Compound	Space group	Functional	Bulk modulus [GPa]	measured
Hf$_{8}$SbTe$_{7}$Se$_{32}$	C2/m, monoclinic	LDA	37	-
berlinite (aluminum phosphate)	-	r²SCAN+rVV10	38	bulk modulus = 36 GPa (berlinite, single crystal, isothermal, pressure derivative assumed 4, static compression)
Pd$_{4}$SnSb	Pnma, orthorhombic	r²SCAN	141	-
AsS	Pbcn	r²SCAN+D4	22	AsS (P21/c): bulk modulus = 8.1 GPa (energy-dispersive X-ray diffraction)
Cd$_{4}$Te$_{2}$SeS	I$\bar{4}$2m, tetragonal	r²SCAN+rVV10	50	-
Y$_{5}$Si$_{4}$	P4$_{1}$2$_{1}$2, tetragonal	r²SCAN	77	-
GdCuSi$_{2}$	Cmcm, orthorhombic	r²SCAN	111	-
Mg$_{2}$Ni$_{3}$O$_{8}$	C2/m, monoclinic	r²SCAN+U	160	-
Cs$_{2}$V$_{5}$O$_{13}$	I4mm, tetragonal	r²SCAN+U+rVV10	25	-
Sr$_{4}$BiNbV$_{6}$O$_{22}$	P1, triclinic	r²SCAN	78	-
TaGe	Immm	r²SCAN	172	-
Rh$_{2}$InTe	P2$_{1}$/c, monoclinic	r²SCAN	123	-
PdAsS	P2$_{1}$3, cubic	r²SCAN	110	-
Cr$_{3}$BO$_{6}$	Pnma, orthorhombic	r²SCAN	220	-
Rb$_{7}$NbAs$_{4}$	Pmn2$_{1}$, orthorhombic	r²SCAN+rVV10	17	-
HfZnAl	Imma, orthorhombic	r²SCAN	126	-
Pt$_{15}$VSe$_{16}$	Fmm2, orthorhombic	r²SCAN	103	-
Ca2Pd2Si	C2/c	r²SCAN+rVV10	73	-
La2Sn2O7	C2/m	r²SCAN+rVV10	85	La2Sn2O7 (Fd-3m): bulk modulus = 183 GPa (powder, synchrotron XRD in diamond anvil cell)
ZrMoO$_{4}$	P2/c, monoclinic	r²SCAN+U+rVV10	212	-
PrCoGe	P4/nmm, tetragonal	r²SCAN	73	-
U2Al	P6/mmm	r²SCAN	73	-
CeB$_{2}$C$_{2}$	P4/mbm, tetragonal	PBEsol	175	-
CaMnSnO$_{4}$	Pnma, orthorhombic	r²SCAN+U	96	-